- Al2In2P2AsSb (Pmm2, #25): GGA-PBEsol volume 25.4 Å³ per atom
- Ba2RuSnO6 (Fm-3m, #225): GGA-PBE volume 14.1 Å³ per atom
- In2BP3 (Imm2, #44): PET-OMAD-S (machine-learned potential) volume 19.8 Å³ per atom
- antifluorite Li2Se (Fm-3m): MACE-MPA-0 (machine-learned potential) volume 18.5 Å³ per atom [expt.: volume = 18.05 Å³/atom (diffraction)]
- MgVAsO6 (Cm, #8): GGA-PBEsol volume 12.4 Å³ per atom
- Cd3SeTe2 (I-4m2): bond-order (force field) volume 31.7 Å³ per atom
- Ga5AlPN2As3 (Pm, #6): PET-MAD-S 1.6 (machine-learned potential) volume 18.1 Å³ per atom
- K3NaTe2O8 (P-3m1, #164): MACE-MPA-0 (machine-learned potential) volume 18.7 Å³ per atom
- B3 magnesia: rigid-ion Morse (force field) volume 12.1 Å³ per atom [expt.: MgO (Fm-3m): volume = 9.34 Å³/atom (diffraction)]
- scheelite-type lead(II) tungstate (I41/a, #88): r²SCAN volume 15.1 Å³ per atom [expt.: volume = 14.99 Å³/atom (290 K, diffraction)]
- Mg3Sc (P63/mmc, #194): r2SCAN+rVV10 volume 22.6 Å³ per atom
- Ta2NbRu3 (P4/mmm, #123): GGA-PBEsol volume 15.6 Å³ per atom